alpha-quartz silica [P3_121], -3% biaxial strain in the (0001) plane, other dimensions held / DFT (PBEsol) / energy relative to the unstrained structure 7.334 meV per atom / mean in-plane normal stress in the tension-positive convention -2.752 GPa
trigonal YGaAlN3 (yttrium gallium aluminum nitride) [P3m1] / DFT (PBEsol) / ΔHf -0.93 eV/atom
wurtzite InP [P63mc] / GW (G0W0@PBE) / computed electronic band gap 0.96 eV [observed: InP (P63mc): band gap 1.42 eV (nanostructure, 300 K, photoluminescence)]
trigonal Ge2SbGaTe5 [P3m1], -0.75% biaxial strain in the (0001) plane / rev-vdW-DF2 / unit cell dimension a 4.163 Å / cell length c 16.90 Å / D_calc 6.381 g/cm^3 / nearest-neighbor distance averaged over all atoms 2.920 Å / shortest Ga nearest-neighbour distance 2.773 Å / longest Ga–X distance (X = first-shell neighbor) 3.088 Å
Heusler Ni2MnSn / SevenNet-l3i5 (machine-learned potential) / c11 129.6 GPa / c12 136.6 GPa / c44 69.19 GPa
rhombohedral SiGe [R-3m] / LAK / atomic volume 22.1 Å3/atom
cubic gadolinium orthoferrite [Pm-3m], at 20 GPa / DFT (r2SCAN) / net magnetic moment μ 1.92 μB per atom [observed: GdFeO3 (orthoferrite, Pnma) at ambient pressure: saturation moment per atom 0.0098 μB (in a saturating field, weak ferromagnetic moment of canted antiferromagnet)]
monoclinic HfTiN2 (hafnium titanium nitride) [C2], -1.2% biaxial strain in the (001) plane / DFT (PBEsol) / atomic volume 10.3 Å3/atom
RbNaSe [F-43m] / DFT (PBEsol) / ΔHf -0.96 eV/atom
GeScInSe4 [I-4m2] / DFT (PBE) / atomic volume 25.0 Å3/atom
monoclinic Zn2SO [Cm], +3% shear strain between [001] and [100] / MACE-MPA-0 (machine-learned potential) / energy relative to the unstrained structure 1.280 meV per atom / shear stress τ 0.857 GPa
CuAu-ordered Ga2AsP [P-4m2] / PET-OMat-S (machine-learned potential) / c44 53.90 GPa / Hill-averaged Poisson ratio 0.234 / empirical Vickers hardness estimate 6.408 GPa / polycrystalline longitudinal sound velocity 5.169 km/s / polycrystalline transverse sound velocity 3.047 km/s / elastic Debye temperature θD 357.2 K
rhombohedral LaLuAl2O6 (lanthanum lutetium aluminum oxide) [R3], -0.5% biaxial strain in the (0001) plane / DFT (PBE) / unit cell dimension a 5.306 Å / cell length c 13.17 Å / D_calc 7.198 g/cm^3 / nearest-neighbor distance averaged over all atoms 1.982 Å / shortest Al nearest-neighbour distance 1.894 Å / longest Al–X distance (X = first-shell neighbor) 1.951 Å
tetragonal La2NiSiS6 [P4/mmm] / MACE-MPA-0 (machine-learned potential) / ΔHf -1.10 eV/atom
rhombohedral ScIn2GaO6 (scandium indium gallium oxide) [R3] / vdW-DF2 (remark: doubtful) / directional harmonic mean hole mass ⟨1/mh*⟩⁻¹ 1.944 m_e
HfZn2 [Fd-3m], on the lattice of HfW2 / DFT (PBEsol) (remark: without LO-TO splitting) / highest Γ-point phonon frequency 227 1/cm
cubic KRbInCuCl6 [F-43m] / DFT (r2SCAN) / atomic volume 25.5 Å3/atom
trigonal W3TaS2Se6 [P3m1] / rSCAN / computed electronic band gap 0.00 eV
tetragonal TaVS5 (tantalum vanadium sulfide) [I4mm], on the lattice of TaNbS5 / DFT (PBE) / N(E) within ~0.2 eV of EF 0.548 states/eV per atom / spin polarization P close to the Fermi level 42.32 % / max. atomic spin moment ms 0.824 μ_B
monoclinic ZrPdS4 (zirconium palladium sulfide) [P2/m], +2.4% biaxial strain in the (100) plane, other dimensions held / r²SCAN+rVV10 / energy relative to the unstrained structure 10.94 meV per atom / mean in-plane normal stress in the tension-positive convention 3.405 GPa
trigonal In2Ga3AlP6 (indium gallium aluminum phosphide) [P3m1] / DFT (PBEsol) / directional harmonic mean hole mass ⟨1/mh*⟩⁻¹ 0.230 m_e / G_Hill 42.75 GPa / Young's modulus (Voigt–Reuss–Hill average) 108.3 GPa / c11 140.2 GPa / c12 48.00 GPa
trigonal MgZnO2 (magnesium zinc oxide) [P3m1], +1.6% biaxial strain in the (0001) plane / PET-MAD-S 1.6 (machine-learned potential) / atomic volume 11.9 Å3/atom
tetragonal VIr2NiSi4 (vanadium iridium nickel silicide) [P4/mmm] / PW91 / N(E) within ~0.2 eV of EF 0.414 states/eV per atom
rock salt indium nitride, -0.75% uniaxial strain along [001] / MACE-MPA-0 (machine-learned potential) / lowest ω_opt(Γ) (< 0 if imaginary) 200.0 1/cm
orthorhombic disilicon dinitride oxide [Cmc2_1], +2% biaxial strain in the (100) plane / PBE+D3(BJ) / atomic volume 12.2 Å3/atom [observed: unstrained Si2N2O (Cmc21): volume 11.70 Å³/atom (diffraction)]
trigonal intermetallic CuInSn [P3m1] / PET-OMat-S (machine-learned potential) / lowest ω_opt(Γ) (< 0 if imaginary) 55.59 1/cm
GeSb2SeTe3, nanosheet, +4% biaxial strain in its plane / PBE+D2 (remark: doubtful) / IP 4.74 eV
tetragonal Li4NaF5 (lithium sodium fluoride) [I4/mmm], +3.38% shear strain between [001] and [100] / DFT (PBEsol) / directional harmonic mean hole mass ⟨1/mh*⟩⁻¹ 2.243 m_e / energy relative to the unstrained structure 1.445 meV per atom / shear stress τ 1.509 GPa
Ta2NbCo9 [P4/mmm] / DFT (PBE) / atomic volume 12.0 Å3/atom
cubic strontium bromide [Fm-3m], on the lattice of SrCl2 / MACE-MPA-0 (machine-learned potential) / bulk modulus B 67 GPa
orthorhombic PdSn, +1% biaxial strain in the (100) plane / PET-OMat-S (machine-learned potential) / energy relative to the unstrained structure 0.627 meV per atom / mean in-plane normal stress in the tension-positive convention 0.471 GPa
cubic lead hafnate [Pm-3m] / LDA+U / computed direct band gap 2.360 eV [observed: PbHfO3 (perovskite, Pbam): band gap 3.4 eV (optical measurement)]